Simulation summary

compound & space group & system & functional & remark & volume [Å³ per atom] & measured \\
\hline
cubic cesium niobium iodide Cs$_2$NbI$_6$ & Fm$\bar{3}$m & -1.2% biaxial strain in the (110) plane & r²SCAN & - & 43.3 & - \\
rhombohedral Sc-Pd-Cu-Ga compound Sc$_4$PdCu$_2$Ga & R$\bar{3}$m & -0.5% biaxial strain in the (11-20) plane & GGA-PBEsol & - & 17.1 & - \\
tetragonal Ti-Pt-Al compound TiPt$_2$Al$_5$ & I4/mmm & -1.2% uniaxial strain along [100] & GGA-PBEsol & - & 14.9 & - \\
rhombohedral Mn-Co compound Mn$_2$Co$_3$ & R$\bar{3}$m & - & GGA-PBEsol & - & 11.0 & - \\
Mn2Co3PtNi2 & Pmm2 & - & GGA-PBEsol & - & 11.1 & - \\
tetragonal Ca-Ag-Ga compound Ca$_3$Ag$_2$Ga & P4/mmm & -1% biaxial strain in the (100) plane & HSE & - & 25.6 & - \\
Ru9Ni & P-6m2 & -3.6% biaxial strain in the (0001) plane & GGA-PBEsol & - & 12.4 & - \\
orthorhombic ordered Sn$_{0.1}$Ge$_{0.1}$Si$_{0.8}$ & Imm2 & - & r²SCAN & - & 21.6 & - \\
monoclinic digallium trisulfide & Cm & - & SevenNet-0 (machine-learned potential) & - & 25.0 & Ga2S3 (Cc): volume = 21.34 Å³/atom (294 K, diffraction) \\
Ni5Cu4Sn2Sb & P3m1 & - & r²SCAN & - & 13.3 & - \\
orthorhombic Au-Ag compound Au$_4$Ag$_3$ & Immm & - & r²SCAN & - & 17.4 & - \\
orthorhombic strontium calcium magnesium chloride Sr$_2$CaMgCl$_8$ & Immm & - & PET-OMat-S (machine-learned potential) & - & 29.9 & - \\
ThCr2Si2-type Pd$_2$BaAs$_2$ & - & at 3 GPa & r²SCAN & - & 20.5 & - \\
tetragonal Co-Fe-Ni compound Co$_4$Fe$_3$Ni & P$\bar{4}$m2 & - & GGA-PBEsol & - & 10.7 & - \\
CFN & Imm2 & at 1 GPa & r²SCAN+D3(BJ) & doubtful & 14.4 & - \\
rhombohedral scandium indium telluride Sc$_2$InTe & R$\bar{3}$m & - & HSEsol & - & 24.2 & - \\